With DFT (LDA), we obtain for YCuTe₂ (P3m1) (+2.4% biaxial strain in the (10-10) plane, other dimensions held) a calculated minimum direct band gap of 1.230 eV.

Calculations on HfF₄ (P2/c) with HSEsol yield a calculated minimum direct band gap of 8.479 eV.

Calculations on BiCuSeO (P4/nmm) (at 5 GPa) with BLYP yield a calculated minimum direct band gap of 0.603 eV.

With HSE06@PBE, we obtain for cubic LaAlO3 (Pm-3m) (+1.6% biaxial strain in the (001) plane, other dimensions held) a calculated minimum direct band gap of 5.208 eV. In experiments on unstrained LaAlO3 (R-3c), the band gap is 5.6 eV (single crystal, optical measurement).